monoclinic Ga₂CuGe₂P₅ (space group C2) by r2SCAN meta-GGA -> volume per atom 20 Å^3/atom
tetragonal Bi₂AuLa (space group P4/nmm) by r2SCAN meta-GGA -> volume per atom 28 Å^3/atom
monoclinic CoYC₂ (space group Cc) by r2SCAN meta-GGA -> volume per atom 12 Å^3/atom
hexagonal Re₂C (space group P6₃/mmc) by r2SCAN meta-GGA -> volume per atom 12 Å^3/atom
orthorhombic AcBO₃ (space group Pnma) by r2SCAN meta-GGA -> volume per atom 14 Å^3/atom
rhombohedral AlMg₂Na₅F₁₂ (space group R3) by r2SCAN meta-GGA -> volume per atom 12 Å^3/atom
orthorhombic ZnIr₃Ta₃Sb₂ (space group Imm2) by r2SCAN meta-GGA -> volume per atom 19 Å^3/atom
tetragonal GaCuLi₂Sb₂ (space group P-4m2) by HSE06 hybrid DFT -> volume per atom 20 Å^3/atom
Zr2Se3S3 (space group Pm) by HSE06+D3 -> volume per atom 21 Å^3/atom
tetragonal AuCsBr₃ perovskite by r2SCAN+rVV10 -> volume per atom 33 Å^3/atom
orthorhombic ScBiO₂Br₂ (space group Pmma) by r2SCAN+rVV10 -> volume per atom 20 Å^3/atom
rhombohedral Al₂Zn₇Cu₉Li (space group R3m) by r2SCAN meta-GGA -> volume per atom 13 Å^3/atom
tetragonal ZnTh₂ (space group I4/mcm) by r2SCAN meta-GGA -> volume per atom 27 Å^3/atom; vs measured: volume = 27.33 Å³/atom (diffraction)
orthorhombic MoMgRb₄N₄ (space group I222) by r2SCAN meta-GGA -> volume per atom 21 Å^3/atom
tetragonal Th₂Sb₂AsS (space group P4mm) by DFT (PBEsol) -> volume per atom 25 Å^3/atom
trigonal AlHf₂Ge₂ (space group P-3m1) by r2SCAN meta-GGA -> volume per atom 20 Å^3/atom